Simulation summary

- CuO₄S (space group C2/c, no. 15): r²SCAN+U volume 11.3 Å³ per atom [measured: CuO4S (Pnma): volume 11.30 Å³/atom (diffraction)]
- AuHfInO₅ (space group P2₁, no. 4): r²SCAN+rVV10 volume 12.4 Å³ per atom
- Ga₃GeY (space group C2/m, no. 12): r2SCAN meta-GGA volume 19.7 Å³ per atom
- Ca₃O₄Ti (space group R3̄m, no. 166): r²SCAN+U volume 12.8 Å³ per atom
- Fe3CoGe2 (space group P3m1): r²SCAN+rVV10 volume 12.0 Å³ per atom
- Ga₄N₅Y (space group Pca2₁, no. 29): r2SCAN meta-GGA volume 12.3 Å³ per atom
- Mg₂O₅Ta₂ (space group P1̄, no. 2): r2SCAN meta-GGA volume 11.4 Å³ per atom
- LaS₃Se₃Tm₃ (space group I2₁3, no. 199): r2SCAN meta-GGA volume 27.2 Å³ per atom
- BaPtTe₃Zn (space group P4/nmm, no. 129): r2SCAN meta-GGA volume 31.4 Å³ per atom
- Ag2RhSiSe5 (space group Pnma): r²SCAN+rVV10 volume 22.8 Å³ per atom
- BaBiCuF7 (space group P21/c): r2SCAN meta-GGA volume 16.1 Å³ per atom
- B₂IrOs₄Sc₂W (space group P4/mbm, no. 127): r2SCAN meta-GGA volume 13.6 Å³ per atom
- MgGa2GeN4 (space group Pmn21): r2SCAN meta-GGA volume 11.5 Å³ per atom
- MnGa2Si3 (space group Cmmm): r2SCAN meta-GGA volume 17.6 Å³ per atom
- As₂GeMg (space group P2₁2₁2₁, no. 19): r²SCAN+rVV10 volume 25.6 Å³ per atom
- As₄Bi₃Sc (space group Pc, no. 7): r²SCAN+rVV10 volume 26.4 Å³ per atom
- Fe₂MnO₄ (space group Pc, no. 7): r²SCAN+U volume 14.3 Å³ per atom [measured: Fe2MnO4 (Fd-3m): volume 10.96 Å³/atom (diffraction)]
- BClK₄N₂ (space group Cmmm, no. 65): r2SCAN meta-GGA volume 22.6 Å³ per atom
- O₅V₂ (space group P1, no. 1), NM calculation: r²SCAN+rVV10 volume 11.3 Å³ per atom [measured: O5V2 (Pmmn): volume 12.65 Å³/atom (diffraction)]
- ZrNbMn4 (space group R3m): r2SCAN meta-GGA volume 15.7 Å³ per atom
- O₁₂Sn₅Sr₄W₂ (space group R3̄, no. 148), NM calculation: r2SCAN meta-GGA volume 18.0 Å³ per atom
- HfSe₃Te₂ (space group Cmcm, no. 63): r²SCAN+rVV10 volume 29.3 Å³ per atom
- C₂NbV₂ (space group R3̄m, no. 166): r2SCAN meta-GGA volume 11.1 Å³ per atom
- Ru₇Si₈ (space group R3, no. 146): r2SCAN meta-GGA volume 13.4 Å³ per atom
- BPd (space group P6₃/mmc, no. 194): r2SCAN meta-GGA volume 10.8 Å³ per atom
- AgGaSe₃Zn (space group Cm, no. 8): r²SCAN+rVV10 volume 23.8 Å³ per atom
- LuY5Cu6Ge6 (space group P31m): r²SCAN+rVV10 volume 18.5 Å³ per atom
- AuBr₃Cs (space group C2/m, no. 12): r²SCAN+rVV10 volume 34.2 Å³ per atom
- Bi₂MgO₈Sn (space group Imm2, no. 44): r²SCAN+rVV10 volume 12.5 Å³ per atom
- In₄N₅Y (space group R3m, no. 160): r2SCAN meta-GGA volume 15.6 Å³ per atom
- Ba₂HfN₅Re (space group Pbcn, no. 60): r2SCAN meta-GGA volume 17.2 Å³ per atom
- Ba₃InP₄W (space group P1̄, no. 2): r2SCAN meta-GGA volume 30.3 Å³ per atom